{"compound": "V6Ru7 intermetallic", "space_group": "R-3m", "system": "-0.75% uniaxial strain along [0001]", "method": "r2SCAN", "near-Fermi-level density of states (DOS, window half-width ≈ 0.4 eV) [states/eV per atom]": 1.074, "E_strain [meV atom⁻¹]": 0.808, "axial stress under uniaxial loading (tensile positive) [GPa]": -2.056}
{"compound": "Fe5GaIn2 intermetallic", "space_group": "P4/mmm", "method": "GAM", "near-Fermi-level density of states (DOS, window half-width ≈ 0.4 eV) [states/eV per atom]": 0.865, "spin polarization around the Fermi energy [%]": -68.58, "highest spin magnetic moment among all atomic sites [μ_B]": 2.975}
{"compound": "zirconium titanium silicide ZrTiSi4", "space_group": "P-1", "system": "+4.5% shear strain between [100] and [010]", "method": "N12-SX", "near-Fermi-level density of states (DOS, window half-width ≈ 0.4 eV) [states/eV per atom]": 0.235}
{"compound": "Cu5Au5Sn2", "space_group": "P2", "system": "at 10 GPa", "method": "HSE06", "near-Fermi-level density of states (DOS, window half-width ≈ 0.4 eV) [states/eV per atom]": 0.222}
{"compound": "Hf2CoNiSi2Ge2", "space_group": "P1", "system": "P1 order with 50% unlike pairs", "method": "optPBE-vdW", "near-Fermi-level density of states (DOS, window half-width ≈ 0.4 eV) [states/eV per atom]": 0.384}
{"compound": "Mg2In3MnS8", "space_group": "R-3m", "system": "at 0.5 GPa", "method": "HLE17", "near-Fermi-level density of states (DOS, window half-width ≈ 0.4 eV) [states/eV per atom]": 0.164, "spin polarization around the Fermi energy [%]": 94.67, "highest spin magnetic moment among all atomic sites [μ_B]": 4.227}
{"compound": "NbMoSiC3", "space_group": "P3m1", "system": "P3m1 order with 21% unlike pairs", "method": "PBEsol", "remark": "doubtful: a label or description may not fit the structure that was computed", "near-Fermi-level density of states (DOS, window half-width ≈ 0.4 eV) [states/eV per atom]": 0.474, "relative energy vs. the P3m1 ordering with 14% heteroatomic pairs [meV atom⁻¹]": 2.580}
{"compound": "cobalt aluminum silicide Co2AlSi", "space_group": "Fm-3m", "system": "spins ferromagnetic", "method": "LDA", "near-Fermi-level density of states (DOS, window half-width ≈ 0.4 eV) [states/eV per atom]": 0.602, "spin polarization around the Fermi energy [%]": 2.97, "highest spin magnetic moment among all atomic sites [μ_B]": 0.441}
{"compound": "TaNb2MoW12", "space_group": "Fmmm", "system": "at 16 GPa", "method": "HSE06", "near-Fermi-level density of states (DOS, window half-width ≈ 0.4 eV) [states/eV per atom]": 0.324}
{"compound": "C14 Laves phase TiCr2", "system": "at 9 GPa", "method": "PBEsol", "near-Fermi-level density of states (DOS, window half-width ≈ 0.4 eV) [states/eV per atom]": 0.723}
{"compound": "MoAl12 intermetallic", "space_group": "Im-3", "method": "PBEsol+SOC", "near-Fermi-level density of states (DOS, window half-width ≈ 0.4 eV) [states/eV per atom]": 0.341}
{"compound": "La4ZnCd2HgSi4", "space_group": "C2", "system": "at 6 GPa", "method": "PBEsol", "near-Fermi-level density of states (DOS, window half-width ≈ 0.4 eV) [states/eV per atom]": 0.622}
{"compound": "HfZrTi2Pd4Cu4Al4", "space_group": "I-42m", "method": "r2SCAN", "near-Fermi-level density of states (DOS, window half-width ≈ 0.4 eV) [states/eV per atom]": 0.423}
{"compound": "vanadium molybdenum boride VMoB2", "space_group": "P-1", "method": "PBEsol", "near-Fermi-level density of states (DOS, window half-width ≈ 0.4 eV) [states/eV per atom]": 0.453, "relative energy vs. Amm2 ordering [meV atom⁻¹]": 15.21}
{"compound": "BaTa7O9", "space_group": "P4/mmm", "method": "r2SCAN", "near-Fermi-level density of states (DOS, window half-width ≈ 0.4 eV) [states/eV per atom]": 0.189, "isotropic shear modulus μ (Hill approximation) [GPa]": 148.1, "modulus of elasticity (Hill average) [GPa]": 367.3, "elastic modulus C11 [GPa]": 534.4, "elastic modulus C12 [GPa]": 106.9, "elastic modulus C13 [GPa]": 113.4}
{"compound": "Pd9AgBi2 intermetallic", "space_group": "P4/mmm", "system": "at 2 GPa", "method": "r2SCAN+SOC", "near-Fermi-level density of states (DOS, window half-width ≈ 0.4 eV) [states/eV per atom]": 0.607}
{"compound": "Sn2GePb5", "space_group": "Imm2", "method": "r2SCAN", "near-Fermi-level density of states (DOS, window half-width ≈ 0.4 eV) [states/eV per atom]": 0.213}
{"compound": "HfTaW6S12Se4", "space_group": "Imm2", "system": "at 2 GPa", "method": "r2SCAN", "near-Fermi-level density of states (DOS, window half-width ≈ 0.4 eV) [states/eV per atom]": 0.169}
{"compound": "C18H12AuS12", "space_group": "P-1", "method": "optB86b-vdW", "near-Fermi-level density of states (DOS, window half-width ≈ 0.4 eV) [states/eV per atom]": 0.125}
{"compound": "SrFeCr2O8", "space_group": "P-3m1", "system": "-2% uniaxial strain along [11-20]", "method": "mTASK", "near-Fermi-level density of states (DOS, window half-width ≈ 0.4 eV) [states/eV per atom]": 0.262, "spin polarization around the Fermi energy [%]": -99.94, "highest spin magnetic moment among all atomic sites [μ_B]": 4.125}
{"compound": "MoMn3Pd12 intermetallic", "space_group": "P4/mmm", "system": "at 3 GPa", "method": "PBEsol", "near-Fermi-level density of states (DOS, window half-width ≈ 0.4 eV) [states/eV per atom]": 0.866, "spin polarization around the Fermi energy [%]": 21.07, "highest spin magnetic moment among all atomic sites [μ_B]": 3.759}
{"compound": "niobium germanide Nb5Ge3", "space_group": "I4/mcm", "system": "+1% biaxial strain in the (100) plane", "method": "r2SCAN+D3(BJ)-ATM", "near-Fermi-level density of states (DOS, window half-width ≈ 0.4 eV) [states/eV per atom]": 0.422}
{"compound": "Ru3CuPtNi7 intermetallic", "space_group": "Pmmm", "method": "AM05", "near-Fermi-level density of states (DOS, window half-width ≈ 0.4 eV) [states/eV per atom]": 1.698}
{"compound": "Fe3Cu intermetallic", "space_group": "P6_3/mmc", "method": "HSE06", "near-Fermi-level density of states (DOS, window half-width ≈ 0.4 eV) [states/eV per atom]": 0.484, "spin polarization around the Fermi energy [%]": -60.38, "highest spin magnetic moment among all atomic sites [μ_B]": 2.959}
{"compound": "InSbSe4", "space_group": "P2/m", "method": "EV93", "near-Fermi-level density of states (DOS, window half-width ≈ 0.4 eV) [states/eV per atom]": 0.525}
{"compound": "gold silver silicide Au8AgSi2", "space_group": "C2/m", "method": "OFR2", "near-Fermi-level density of states (DOS, window half-width ≈ 0.4 eV) [states/eV per atom]": 0.294}
{"compound": "ruthenium tantalum oxide RuTaO4", "space_group": "P2/c", "method": "r2SCAN", "near-Fermi-level density of states (DOS, window half-width ≈ 0.4 eV) [states/eV per atom]": 0.258, "spin polarization around the Fermi energy [%]": -92.34, "highest spin magnetic moment among all atomic sites [μ_B]": 0.732}
{"compound": "TiFe6Ge4Si2", "space_group": "P6/mmm", "method": "HSE06", "remark": "doubtful: the run may have ended in a false, metastable or unconverged electronic or spin state", "near-Fermi-level density of states (DOS, window half-width ≈ 0.4 eV) [states/eV per atom]": 0.323, "highest spin magnetic moment among all atomic sites [μ_B]": 2.673}
{"compound": "spinel GeFe2O4", "system": "-1% biaxial strain in the (111) plane", "method": "PBEsol", "near-Fermi-level density of states (DOS, window half-width ≈ 0.4 eV) [states/eV per atom]": 0.455, "spin polarization around the Fermi energy [%]": -98.95, "highest spin magnetic moment among all atomic sites [μ_B]": 3.582, "E_strain [meV atom⁻¹]": 1.441, "average in-plane stress (tensile positive) [GPa]": -2.099, "measured": "GeFe2O4 (Fd-3m): ordered moment 3 μB (for Fe, give or take 0.1, in a non-coplanar order with six propagation vectors, by neutron diffraction, on a single crystal)"}
{"compound": "SnSi5", "space_group": "P-3m1", "method": "r2SCAN", "near-Fermi-level density of states (DOS, window half-width ≈ 0.4 eV) [states/eV per atom]": 0.183}
{"compound": "zirconium cobalt silicide Zr2CoSi3", "space_group": "P6_3/mmc", "method": "HSE06", "near-Fermi-level density of states (DOS, window half-width ≈ 0.4 eV) [states/eV per atom]": 0.390, "isotropic shear modulus μ (Hill approximation) [GPa]": 110.3, "modulus of elasticity (Hill average) [GPa]": 274.1, "elastic modulus C11 [GPa]": 316.5, "elastic modulus C12 [GPa]": 100.3, "elastic modulus C13 [GPa]": 95.01}
{"compound": "Cu5AuAg2In6Sn2", "space_group": "Fmm2", "system": "+2.4% biaxial strain in the (010) plane, other dimensions held", "method": "r2SCAN", "remark": "doubtful", "near-Fermi-level density of states (DOS, window half-width ≈ 0.4 eV) [states/eV per atom]": 0.305, "E_strain [meV atom⁻¹]": 10.39}